DFT results

Q: What does HSE12 give for a slab model of the (10-10) surface of Na3Ba3AsSb2 (film thickness ~7 Å, plane indexed on the ordered lattice, Sr replacing the outermost Ba atoms)?
A: The computed smallest direct gap is 0.745 eV.

When Cd2ZnSe3 (alloy, P63mc) is measured, the band gap is 1.99 eV (295 K, photoluminescence).
Task: estimate the PBEsol result for Cd2ZnSe3 (space group P31m).
Answer: computed smallest direct gap 0.644 eV

Task: estimate the LDA result for a 2D sheet of SbSeCl (space group P6_3mc) (N = 2 layers).
Answer: computed smallest direct gap 0.953 eV

Task: estimate the PBEsol result for the (110) surface of SrAuAs (space group I41md) (12.4 Å film).
Answer: computed smallest direct gap 0.306 eV